Compound, Space group, System, Theory, Remark, Result, measured
BaCs2F2SrTe2, P4mm, -, SCAN0, -, calculated lowest direct band-gap energy E_dir 2.703 eV, -
CsH4PtRb, I-4m2, uniaxial strain ε = -1% along [100], r2SCAN0, -, calculated lowest direct band-gap energy E_dir 4.605 eV, -
PbSeTe2Zn2, P3m1, -, hybrid DFT (HSE06), -, calculated lowest direct band-gap energy E_dir 1.661 eV, -
SiSeO, P31, -, hybrid DFT (HSE06), -, calculated lowest direct band-gap energy E_dir 4.312 eV; harmonic mean of the directional hole effective masses 0.921 m₀, -
Ge2PSb3Zn2, C2, -, hybrid DFT (HSE06), -, calculated lowest direct band-gap energy E_dir 0.808 eV, -
BCaMg2N3, I4/mmm, -, hybrid DFT (HSE06), -, calculated lowest direct band-gap energy E_dir 1.666 eV, -
arsenopyrite-type IrN2, -, uniaxial strain ε = +1% along [010], BLYP, -, calculated lowest direct band-gap energy E_dir 0.981 eV, -
BeMg4Te5, I-4, -, v2-sregTM, -, calculated lowest direct band-gap energy E_dir 2.988 eV, -
Ga2Al4AsSb5, P3m1, -, DFT (r2SCAN), -, calculated lowest direct band-gap energy E_dir 0.603 eV, -
C16H4Br4N4, P-1, "+3.6% equibiaxial strain in (100), other strain components zero", HSE06+D3, -, calculated lowest direct band-gap energy E_dir 2.443 eV; harmonic mean of the directional hole effective masses 1.989 m₀; energy difference ΔE with respect to the unstrained lattice 2.047 meV/atom; average in-plane stress (tensile positive) 0.661 GPa, -
BiCsHIn, P3m1, -, hybrid DFT (HSE06), doubtful, calculated lowest direct band-gap energy E_dir 0.492 eV, -
Rb2InBiBr6, Fm-3m, -, evGW0@r2SCAN, -, calculated lowest direct band-gap energy E_dir 1.684 eV; median ħω of optical transitions 4.174 eV, -
SiO2, P6222, +1.2% uniaxial strain along [0001], M05-2X, -, calculated lowest direct band-gap energy E_dir 10.87 eV, "unstrained SiO2 (P42/mnm): optical gap = 8.75 eV (single crystal, 290 K, optical absorption threshold)"
BaCdGeS4, P2_1/m, -, TASK, -, calculated lowest direct band-gap energy E_dir 3.079 eV, "BaCdGeS4 (orthorhombic, Fdd2): band gap = 2.58 eV"
CdMoO6Te, P2_12_12, -, r2SCANh, -, calculated lowest direct band-gap energy E_dir 4.279 eV, "CdMoO6Te (tetragonal, P-421m): band gap = 3.59 eV"
Cd2SSe, R-3m, under +3% shear between [1-100] and [11-20], HSE12s, -, calculated lowest direct band-gap energy E_dir 0.837 eV, -
Ag2F5In, Cmcm, "+1% equibiaxial strain in (010), other strain components zero", DFT-PBEsol, -, calculated lowest direct band-gap energy E_dir 1.107 eV, -
Na3PSe4, Pmn2_1, -, hybrid DFT (HSE06), -, calculated lowest direct band-gap energy E_dir 2.954 eV, -
Ge2H8N2, P2_1/c, at 2 gigapascals, GW (G0W0@HSE06), -, calculated lowest direct band-gap energy E_dir 5.297 eV, -
Ag3F3O3Te, R3, -, evGW0@r2SCAN, -, calculated lowest direct band-gap energy E_dir 2.060 eV, -
C2HgN2Se2, P21/c, -, rVV10, -, calculated lowest direct band-gap energy E_dir 1.978 eV, -
Br3Fe, R-3, at 0.5 gigapascals, LAK, -, calculated lowest direct band-gap energy E_dir 1.302 eV, -
C10H20MgO12, P-1, at 1.5 GPa, DD-r2SCANH, -, calculated lowest direct band-gap energy E_dir 6.065 eV, -
Cd3Mg2Te5, R3m, "+2.4% equibiaxial strain in (0001), other strain components zero", DFT-PBEsol, -, calculated lowest direct band-gap energy E_dir 0.946 eV, "Cd0.6Mg0.4Te (alloy, F-43m): band gap = 2.35 eV (film, 5 K)"